Crystal	Symmetry	Case	experimental value	Method	Remark	Result
Fr3ScF6	I4/m	-	-	DFT (r2SCAN)	-	ΔEf -3.5 eV/atom
Pb3SSe2	P-3m1	-	-	DFT (PBEsol)	-	ΔEf -0.5 eV/atom
HgGa4As4Te	R3m	-	-	PET-OMat-S (machine-learned potential)	-	modulus of rigidity (Hill average) 26.62 GPa; Hill-averaged Young's modulus 68.25 GPa; elastic tensor component C11 91.46 GPa; elastic tensor component C12 30.03 GPa; elastic tensor component C13 29.11 GPa; elastic tensor component C33 112.1 GPa
cubic antiperovskite Ba3SnO	-	-	volume 32.34 Å³/atom (diffraction)	PBEsol+D3	-	mean atomic volume 31 A^3/atom
Hf2SnS4Se2	P3m1	-	-	HISS	-	theoretical bandgap energy 1.6 eV
LuSc2AlO6	R3	-	-	r²SCAN+D3(BJ)-ATM	-	mean atomic volume 11 A^3/atom
scheelite-type ScVO4	I41/a	-	ScVO4 (I41/amd): volume 11.79 Å³/atom (296 K, diffraction)	GAM	-	mean atomic volume 11 A^3/atom
Pb2ZnSnSe4	P2/m	-	-	PET-OMAD-S (machine-learned potential)	without LO-TO splitting	highest-frequency Γ mode without LO–TO splitting 152 cm^-1
Hg5ZnSe2Te4	P3m1	fixed Cd5ZnSe2Te4 cell	-	DFT (r2SCAN)	without LO-TO splitting	highest-frequency Γ mode without LO–TO splitting 184 cm^-1
Hf2ZrSe3Te3	P31m	-	-	DFT (LDA)	-	ΔEf -1.1 eV/atom
ordered CdSe0.5Te0.5	P3m1	-	-	r²SCAN+D3(BJ)	-	mean atomic volume 32 A^3/atom
LaAg4Zn2	I4/mmm	fixed LaAg4Al2 cell	-	hybrid DFT (HSE06)	-	mean density of states in a window of roughly ±0.2 eV centred on EF 0.406 states/eV per atom
MgScCuP2	P3m1	-	-	DFT (r2SCAN)	-	volumetric mass density 3.675 g/cm³; mean distance to the closest neighbouring atom 2.469 Å; cell length a 3.904 Å; lattice parameter c 6.667 Å; mean bond length between the Sc site and its 12 nearest neighbours 2.981 Å
BaSr3Mg2As2P2	Cm	-	-	hybrid DFT (HSE06)	-	theoretical bandgap energy 1.7 eV
Pd4Au	Immm	+0.5% (010) biaxial strain	-	hybrid DFT (HSE06)	-	mean density of states in a window of roughly ±0.2 eV centred on EF 0.931 states/eV per atom
Ti4RhPd	P4/mmm	-	-	r²SCAN+SOC	-	ΔEf -0.6 eV/atom
wurtzite SiGe	P63mc	at 1.5 GPa	-	PBEsol on HSE06 bands+SOC	doubtful: the k-mesh, or the interpolation on it, may be too coarse	direction-averaged hole drift mobility at 300 K 5840 cm² V⁻¹ s⁻¹; basal-plane hole mobility at 300 K 7534 cm² V⁻¹ s⁻¹; hole mobility along the c axis at 300 K 2454 cm² V⁻¹ s⁻¹
Nb4WC2N3	P-6m2	-	-	DFT (r2SCAN)	-	phonon contribution to the basal-plane electrical resistivity at 300 K 22.63 μΩ cm; e-ph resistivity at 300 K (I ∥ c) 78.75 μΩ cm; electron-phonon mass enhancement parameter λ 0.307; electronic mean free path ℓ at 300 K 6.359 nm
AlSnGe2C3N	Pm	-	-	hybrid DFT (HSE06)	-	theoretical bandgap energy 2.2 eV
body-centered cubic Mo	-	-	Poisson's ratio 0.32, longitudinal speed of sound 6.25 km/s (polycrystal, 295 K), transverse speed of sound 3.487 km/s (298 K, quasi-isotropic), Debye temperature 380 K (approximate value)	DFT (PBEsol)	-	ν (Hill average) 0.304; speed of sound (longitudinal, polycrystalline) 6.579 km/s; speed of sound (shear waves, polycrystal) 3.490 km/s; ΘD (elastic) 467.1 K
BaBi2O4	C2/m	-1.2% (100) biaxial strain	-	rVV10	-	theoretical minimum vertical band gap 2.361 eV
ordered In0.8Ga0.2N	R-3m	-	-	r²SCAN+D3(BJ)	doubtful	directional harmonic mean hole mass ⟨1/mh*⟩⁻¹ 0.612 mₑ
Be3Zn3S5Se	P3m1	-1% (0001) biaxial strain	-	HSE06+BSE	-	real part of the complex refractive index at 589 nm with excitonic effects 2.518
Rb3TaSeTe3	R3m	-	-	PET-OMat-S (machine-learned potential)	-	mean atomic volume 44 A^3/atom